Computed values

formula & space group & expt. & method & result \\
\hline
cubic perovskite CsSrBr$_3$ & - & - & r²SCAN+rVV10 & cell volume per atom 41 Å3/atom \\
ThTeS & Pnma & - & DFT (r2SCAN) & crystal density 8.14 g cm⁻³; E$_{hull}$ (compound itself excluded from the hull) -86 meV atom⁻¹; E$_{coh}$ per atom 5.67 eV atom⁻¹ \\
LiMgRhSi & F-43m & - & DFT (r2SCAN) & shear modulus of elasticity 48 GPa; Young's modulus E 126 GPa \\
CdI$_2$ & Ibam & CdI2 (phase not stated): band gap 3.5 eV & HSE06+D3 & theoretical VBM–CBM gap 3.3 eV \\
Be$_2$InSi$_2$N$_5$ & C2 & - & DFT (r2SCAN) & shear modulus of elasticity 136 GPa; Young's modulus E 335 GPa \\
B$_2$S$_3$ & Cm & B2S3 (P21/c): volume 20.04 Å³/atom (diffraction) & vdW-DF3-opt2 & cell volume per atom 23 Å3/atom \\
Cs$_{27}$Ga$_{11}$Te$_{10}$ & P3 & - & DFT (r2SCAN) & cell volume per atom 50 Å3/atom \\
Ta$_3$W$_8$N$_{18}$ & Amm2 & - & DFT (PBEsol) & bulk elastic modulus 279 GPa \\
Nb$_2$WB$_2$(100) surface & P4/mbm & - & DFT (r2SCAN) & surface energy γ 3.8 J m-2 \\
GaVO$_4$ & C222$_1$ & - & r²SCAN+U & ΔE$_f$ -2.2 eV atom⁻¹ \\
PdSeS & P2$_1$2$_1$2$_1$ & - & the study of doping limits (r²SCAN+rVV10, against HSE06's band edges) & p-type dopability limit above the valence band edge -1.34 eV; n-type doping limit below the conduction band minimum -0.10 eV \\
Er$_2$Pt$_9$Ga$_3$ & I4/mmm & - & DFT (r2SCAN) & cell volume per atom 16 Å3/atom \\
HgBe2Te3 & Cc & - & r²SCAN+rVV10 & crystal density 6.44 g cm⁻³; E$_{hull}$ (compound itself excluded from the hull) 25 meV atom⁻¹; E$_{coh}$ per atom 3.01 eV atom⁻¹ \\
WSi$_2$N$_4$ & P6$_3$/mmc & - & evGW0 & theoretical VBM–CBM gap 2.8 eV \\
LiLa2FeO6 & Pmna & - & r²SCAN+U & shear modulus of elasticity 64 GPa; Young's modulus E 164 GPa \\
NdNiAl & Pnma & - & DFT (r2SCAN) & crystal density 6.64 g cm⁻³; E$_{hull}$ (compound itself excluded from the hull) -2 meV atom⁻¹; density of states at the Fermi level 0.40 per eV per atom \\